Calculated properties

Compound  Space group  System  Theory  Remark  Result  measured
CuSnO3  R-3  -  GGA-PBE  not the ground state  volume 12 Å³/atom  -
HfMoN2  P-6m2  +0.5% biaxial strain in the (11-20) plane  RPBE  -  density of states within about 0.2 eV of the Fermi level 0.644 states/eV per atom; energy relative to the unstrained cell 0.811 meV/atom; mean in-plane stress, positive in tension 2.360 GPa  -
chalcopyrite ZnSnP2  -  uniaxial [001] strain of +3%  PBE0@PBE  -  calculated band gap 2.1 eV  unstrained ZnSnP2 (I-42d): band gap 1.68 eV
HfZrS4  P21/m  -  GGA-PBE  without LO-TO splitting  highest zone-center phonon frequency 344 cm-1  -